DFT results

IrNiGeSi in Pmc21
functional: DFT (PBEsol)
volume: 14 Å³ per atom

hexagonal Al₅Mo in P6₃22
functional: MACE-MPA-0 (machine-learned potential)
volume: 15 Å³ per atom
measured: volume = 15.43 Å³/atom (diffraction)

tetragonal ordered Ta₀.₅Nb₀.₅C in P4/mmm
functional: DFT (PBEsol)
volume: 11 Å³ per atom

trigonal CGe₂Si in P3m1
functional: r2SCAN meta-GGA
volume: 17 Å³ per atom